DFT results

Q: What does HISS give for orthorhombic BaLiSScSe2 in Cmcm, No. 63 (+2% biaxial strain in the (100) plane)?
A: The theoretical energy band gap is 2.55 eV.

Task: estimate the HSE06 hybrid DFT result for NbSiP in P4/nmm (+4.5% shear strain between [001] and [110]).
Answer: theoretical energy band gap 0.00 eV

Task: estimate the LC-ωPBE result for trigonal strontium vanadium palladium selenide (SrV2PdSe8) in P-3, No. 147.
Answer: theoretical energy band gap 4.85 eV

Task: estimate the r²SCAN+SOC result for rhombohedral Be2Mg2Se3Te in R3m, No. 160 (+2% uniaxial strain along [1-100], other dimensions held).
Answer: theoretical energy band gap 1.47 eV

Q: What does HSE06 hybrid DFT give for tetragonal mercury lead sulfide (HgPbS2) in P-4m2, No. 115 (at 1.5 GPa)?
A: The theoretical energy band gap is 1.17 eV.

Task: estimate the r²SCAN-L result for tetragonal hafnium zirconium silver nitride (Hf2ZrAgN) in P4/mmm, No. 123.
Answer: theoretical energy band gap 0.00 eV

Q: What does HISS+SOC give for Al2InGaNSb3 in Amm2?
A: The theoretical energy band gap is 0.77 eV.

Q: What does BEEF-vdW give for trigonal ZrTa2Rh9 intermetallic in P-3m1, No. 164?
A: The theoretical energy band gap is 0.00 eV.

Q: What does HISS give for monoclinic yttrium niobate in P2/c, No. 13 (+2.4% uniaxial strain along [100])?
A: The theoretical energy band gap is 5.86 eV.
In experiments on unstrained YNbO4 (monoclinic fergusonite, C2/c), the band gap is 4.55 eV (powder, UV-vis diffuse reflectance).

Q: What does r2SCAN meta-GGA give for SrCaZnBiAs in Cmc21?
A: The theoretical energy band gap is 0.61 eV.

Q: What does HISS give for Co3Pt in Pm-3m (remark: doubtful: the cell isn't fully relaxed)?
A: The theoretical energy band gap is 0.00 eV.

Task: estimate the GW (G₀W₀@PBEsol) result for rhombohedral CdO6SiY2 in R-3, No. 148 (on the lattice of CdLa2SiO6).
Answer: theoretical energy band gap 4.59 eV

Q: What does DFT-LDA give for Ga3PO7 in R3m?
A: The theoretical energy band gap is 3.42 eV.

Task: estimate the r²SCAN+D3(BJ) result for rhombohedral strontium calcium phosphide (Sr7CaP4) in R3m, No. 160.
Answer: theoretical energy band gap 0.00 eV

Task: estimate the CAM-B3LYP result for tetragonal AgAs2Ga3Se2 in P-4m2, No. 115 (+2.4% biaxial strain in the (110) plane, other dimensions held).
Answer: theoretical energy band gap 2.95 eV

Task: estimate the HSE06 hybrid DFT result for B20 RuGe in P213 (+1% uniaxial strain along [110]).
Answer: theoretical energy band gap 0.61 eV
Experiment gives unstrained RuGe (B20 cubic, P213) a band gap of 0.15 eV (ceramic, electrical resistivity).

Task: estimate the HISS result for monoclinic aluminum gallium oxide (Al3GaO6) in Pc, No. 7 (+2% uniaxial strain along [010]).
Answer: theoretical energy band gap 7.40 eV
Experimentally, Al3GaO6 (alloy, R-3c) has a band gap of 7.88 eV (film, XPS energy-loss onset).

Q: What does M08-HX give for tetragonal barium tin telluride (BaSnTe2) in P4/mmm, No. 123?
A: The theoretical energy band gap is 3.52 eV.

Task: estimate the HISS result for tetragonal As4GeSiZn2 in I-42m, No. 121.
Answer: theoretical energy band gap 0.77 eV

Q: What does r2SCAN meta-GGA give for rhombohedral SrY2Al9 intermetallic in R-3m, No. 166 (on the lattice of LaY2Al9)?
A: The theoretical energy band gap is 0.00 eV.

Task: estimate the GW (G₀W₀@r²SCAN) result for hexagonal lanthanum(III) oxide (+1.2% shear strain between [0001] and [11-20]).
Answer: theoretical energy band gap 5.67 eV
As measured, unstrained La2O3 (P-3m1) has a band gap of 5.5 eV.

Task: estimate the DFT (PBEsol) result for rhombohedral MgSSeZn in R3m, No. 160 (+3% biaxial strain in the (10-10) plane, other dimensions held).
Answer: theoretical energy band gap 1.29 eV

Task: estimate the r2SCAN meta-GGA result for Sr2HfO3F2 in P4/nmm.
Answer: theoretical energy band gap 4.27 eV

Task: estimate the HSE06 hybrid DFT result for orthorhombic YPb intermetallic in Cmcm, No. 63.
Answer: theoretical energy band gap 0.00 eV